Calculated properties

1. CsAg<sub>3</sub>Se<sub>2</sub>(1 0 0) slab (space group C2/m), 15.2 Å film: HSE06 calculated smallest direct gap 0.987 eV
2. CaMgGe(1 0 0) slab (space group Pnma), 11.1 Å film: HSE03+SOC calculated smallest direct gap 0.296 eV
3. RbVO<sub>3</sub> (space group Pbcm): HSE06 calculated smallest direct gap 4.655 eV [experimental value: band gap = 3.1 eV (powder, 295 K, diffuse reflectance)]
4. MgBe<sub>2</sub>Zn<sub>2</sub>S<sub>5</sub>(11-20) slab (space group R3m), 5.5 Å film: N12-SX calculated smallest direct gap 3.684 eV
5. SrCa4S5 (space group C2/m), (100) surface, 11.6 Å film: PBEsol calculated smallest direct gap 1.498 eV
6. Lu<sub>2</sub>O<sub>2</sub>Se(11-20) slab (space group P6<sub>3</sub>/mmc), 7.4 Å film: HSE06 calculated smallest direct gap 3.165 eV
7. K<sub>2</sub>PbSSe(0 1 0) slab (space group P2<sub>1</sub>/m), 6.5 Å film: HISS calculated smallest direct gap 3.024 eV
8. SnSe<sub>2</sub> (space group R-3m): HSE06+D3 calculated smallest direct gap 1.459 eV [experimental value: SnSe2 (CdI2 type, P-3m1): smallest direct gap = 1.62 eV (single crystal, 300 K, forbidden direct transitions, optical absorption edge)]
9. AcTlSe<sub>2</sub>(10-10) slab (space group R-3m), 13.0 Å film: HSE06 calculated smallest direct gap 2.060 eV
10. Rb2PdSe2 (space group Immm), (100) surface, 7.6 Å film: r2SCAN calculated smallest direct gap 0.593 eV
11. monoclinic KAuCl2 (space group C2/m), (100)-oriented surface, slab thickness = 16.3 Å: LDA calculated smallest direct gap 3.574 eV
12. beta-TeO<sub>3</sub>(10-10) slab, 4.3 Å film: PBEsol (remark: doubtful: the cells may differ in a second way, such as a distortion that only some of them made, so their differences needn't come from the stated change) calculated smallest direct gap 1.538 eV
13. Ag<sub>2</sub>ZrCl<sub>6</sub>(0001) slab (space group R-3), 5.8 Å film: r2SCAN calculated smallest direct gap 2.657 eV
14. Ga<sub>2</sub>AlN<sub>2</sub>P(1 0 0) slab (space group Imm2), 6.8 Å film: HISS calculated smallest direct gap 3.560 eV
15. Sn2GeSiO8 (space group Imm2), (100) surface, 9.7 Å film: HSE06 calculated smallest direct gap 3.151 eV
16. BeHg<sub>3</sub>S<sub>4</sub> (space group I-42m): HSE06 calculated smallest direct gap 1.386 eV